Calculated properties

## RhSrKH6 in F-43m, cubic, +2% biaxial strain in the (110) plane
HSE06 results
computed band gap: 4.30 eV

## AlGa5P3As3 in P3m1, trigonal
HSE06 results
computed band gap: 1.78 eV

## Cs2POF5 in I4mm, tetragonal
HSEsol results
computed band gap: 6.35 eV

## palmierite-type Nb2Ba3O8 in R-3m, rhombohedral, -1% biaxial strain in the (10-10) plane
HSE06 results
computed band gap: 6.17 eV

## InBaP in P3m1, trigonal
WC results
computed band gap: 0.74 eV

## PbCaCl4 in P4/mmm, tetragonal
DD-RSH-CAM+SOC results
computed band gap: 4.92 eV

## r-BS
HSE06+D3(BJ) results
computed band gap: 2.90 eV
observed: optical gap 3.1 eV (rhombohedral (r-BS), powder, absorption onset at 400 nm, p-type, UV-vis absorption)

## ZnSrO2 in P4/mmm, tetragonal
HSE06 results
remark: doubtful
computed band gap: 0.78 eV
observed: ZnSrO2 (Pnma): band gap 3.95 eV (nanostructure, optical absorption edge)

## Ni2Cr in Immm, orthorhombic, on the lattice of MoNi2
LDA results
computed band gap: 0.00 eV

## TaCo2Al in Fm-3m, -1.5% uniaxial strain along [110]
PBEsol+SOC results
computed band gap: 0.00 eV

## WC-type HfS, -1.2% biaxial strain in the (11-20) plane
MS2 results
computed band gap: 0.00 eV

## Zn2Au2Ba3As4 in P-3m1, trigonal
PBEsol results
computed band gap: 0.00 eV

## cubic Na3Sb, -0.5% uniaxial strain along [001]
revM06 results
computed band gap: 2.68 eV
observed: Na3Sb (hexagonal, P63/mmc): band gap 1.1 eV (n-type photocathode)

## BaSeI in C2/m
HSE06 results
computed band gap: 1.66 eV

## PtZnCaGe2 in I-4m2, tetragonal
HSE12s+SOC results
computed band gap: 0.00 eV

## PtPd2Se6 in R-3, rhombohedral
PBEsol+DMFT results
computed band gap: 0.00 eV